Calculated properties

Ba₂LaRuO₆ (P1̄, #2) / HSE06 (remark: not the ground state) / computed largest spacing between adjacent energy levels near the Fermi level 2.232 eV / computed gap between the highest occupied and lowest unoccupied levels 2.232 eV / maximum local spin moment 1.902 Bohr magnetons; vs lab value: ordered moment 1.96 μB (powder, for Ru, neutron diffraction)
cadmium germanium diphosphide chalcopyrite, Si_{P}, 6.25% Si doping / HSE06 / computed largest spacing between adjacent energy levels near the Fermi level 0.849 eV / computed gap between the highest occupied and lowest unoccupied levels 0.444 eV / total spin magnetic moment of the cell 1 Bohr magnetons / maximum local spin moment 0.261 Bohr magnetons; vs lab value: undoped CdGeP2 (chalcopyrite, I-42d): band gap 1.72 eV
TiSn4S10 (P-3m1) / r2SCAN+D3(BJ) / computed largest spacing between adjacent energy levels near the Fermi level 0.750 eV / computed gap between the highest occupied and lowest unoccupied levels 0.750 eV
HgGa₂S₂Se₂ (C2, #5), neutral V_{Ga} (site 2 of 2), 35 atoms/cell / r2SCAN+D3(BJ) / computed largest spacing between adjacent energy levels near the Fermi level 0.737 eV / computed gap between the highest occupied and lowest unoccupied levels 0.603 eV